DFT results

Q: What does RPBE give for the (010) facet of AgCuNb (space group No. 67) (slab: large)?
A: The ΔE_O (RPBE) is -2.20 eV.

Task: estimate the HSE06 with spin-orbit coupling result for Cs2SnGeBr6 (space group R3).
Answer: calculated electronic band gap 0.82 eV
When Cs2SnGeBr6 (alloy, Pm-3m) is measured, the band gap is 1.9 eV (diffuse reflectance).

Task: estimate the HSE06 hybrid DFT result for K2NiF4-type dicalcium silicate.
Answer: calculated electronic band gap 6.12 eV

Q: What does r²SCAN+rVV10 give for MgCO3 (space group R32)?
A: The heat of formation is -2.21 eV per atom.
Experimentally, MgCO3 (R-3c) has a formation enthalpy of -1095.8 kJ/mol (298 K).

Task: estimate the r2SCAN meta-GGA result for Sn<sub>5</sub>Hf<sub>18</sub>SbO<sub>48</sub> (space group No. 3).
Answer: net magnetic moment μ 0.00 μ_B/atom

Q: What does the study of adsorption in HSE06 (starting from r²SCAN's structures) give for the (001) surface of Ti2Al3 (space group C2/m)?
A: The E<sub>ads</sub>(H) from HSE06 is -0.25 eV, the E<sub>ads</sub>(N) from HSE06 is -1.20 eV and the E<sub>ads</sub>(H) − E<sub>ads</sub>(N) (HSE06) is 0.95 eV.

Task: estimate the r²SCAN+rVV10 result for VAg<sub>2</sub>KO<sub>4</sub> (space group No. 15).
Answer: electron density-of-states effective mass 1.63 m_e, hole DOS mass 2.61 m_e, smallest splitting between the lowest and next conduction bands near the conduction band minimum 0.45 eV, effective electron mass m<sub>n</sub>* in the direction of lowest mass 0.94 m_e, electron effective mass in the heaviest direction 2.23 m_e and energy separation between the CBM and the opposite-spin conduction band edge 0.00 eV

Task: estimate the r2SCAN meta-GGA result for Ti<sub>26</sub>La<sub>4</sub>N<sub>39</sub> (space group No. 1).
Answer: net magnetic moment μ 0.00 μ_B/atom